First-principles data

beta-cobalt metal (111), 4.0 Å thick | PW91 (remark: doubtful: it includes the strain energy of another functional's geometry) | surface energy: 2.01 J/m²; vs measured: Co (Fm-3m): mean surface energy = 2.282 J/m² (high temperature, near melting point)
alpha-molybdenum monoboride | LDA | calculated band gap: 0.00 eV; vs measured: band gap = 0 eV (α, metallic, no gap)
cobalt monoboride (010) (No. 62), 4.6 Å thick | PBEsol | calculated band gap: 0.00 eV; vs measured: bulk CoB (Pnma): band gap = 0 eV (a metal, no gap)
Nb₆B₃C (No. 38) | r²SCAN | volume: 12.5 Å³ per atom
zirconium mononitride (101̄0) (No. 194), 5.5 Å thick | rev-vdW-DF2 | density of states within about 0.2 eV of the Fermi level: 0.401 states/eV per atom
CdHgZnTe₃ (No. 156), V_Hg⁰, supercell size: 24 atoms | PBE | largest spin moment on one atom: 0.000 μB
lanthanum yttriate (No. 12) | PBE | calculated band gap: 3.98 eV
Na₂CeYSe₄ (No. 12) | PW91 | largest spin moment on one atom: 0.873 μB
SnSi₅ (112̄0) (No. 156), 7.9 Å layer with hydrogen surface passivation | LDA | electron affinity: 3.71 eV
vanadium(IV) oxide(R) | CHGNet 0.3.0 (machine-learned potential) (remark: doubtful: it relaxed to a cell whose proportions differ from the given one's by over 8%) | volume: 10.3 Å³ per atom; vs measured: volume = 9.77 Å³/atom (diffraction)
GaAlNAs (No. 156), Ge_Ga, substituted fraction x = 1/9 | PBE | density of states within about 0.4 eV of the Fermi level: 0.145 states/eV per atom
CaMnSi (P4/nmm), (100) surface, 3.9 Å film | PBEsol | mean distance to the nearest neighbour: 2.531 Å | distance between the film's outermost nuclei: 2.300 Å | shortest distance between two atoms: 2.360 Å
aluminium antimonide (110) (No. 216), 6.6 Å thick | PBE (remark: doubtful: the gap is so narrow that the bands may be crossed or inverted) | calculated smallest direct gap: 0.480 eV; vs measured: bulk AlSb (F-43m): smallest direct gap = 2.2 eV
B₂NAs (No. 8) | PBEsol | density of states within about 0.4 eV of the Fermi level: 0.051 states/eV per atom
Al₅InGa₂P₆As₂ (No. 1), Cuᵢ⁰, 32-atom host supercell, chemical potentials taken from the elemental phases | PBEsol | formation energy: 1.65 eV
chromium phosphorus tetrasulfide (No. 12), two-dimensional structure, number of layers: 1 | rev-vdW-DF2 | cleavage energy: 0.30 J/m²